At the DFT (r2SCAN) level, monoclinic NiMgSi2 in #11 shows an average volume per atom of 14.7 A^3/atom. At the DFT (r2SCAN) level, Ba2CaO3 in P-3m1 shows an average volume per atom of 18.6 A^3/atom. According to DFT (r2SCAN), Ca3WO6 in P21/c has an average volume per atom of 12.8 A^3/atom. When Ca3WO6 (P21/c) is measured, the volume is 12.91 Å³/atom (diffraction). According to DFT (r2SCAN), hexagonal Hg6BaK in #187 has an average volume per atom of 30.0 A^3/atom. At the DFT (r2SCAN) level, rhombohedral HfRb2Te3O12 in #166 shows an average volume per atom of 15.1 A^3/atom. According to DFT (r2SCAN), pyroxene-type GaBiO3 has an average volume per atom of 13.9 A^3/atom. At the DFT (r2SCAN) level, tetragonal sodium bismuth tetrafluoride in #123 shows an average volume per atom of 14.2 A^3/atom. According to DFT (r2SCAN), trigonal Zr5YN6 in #164 has an average volume per atom of 12.4 A^3/atom.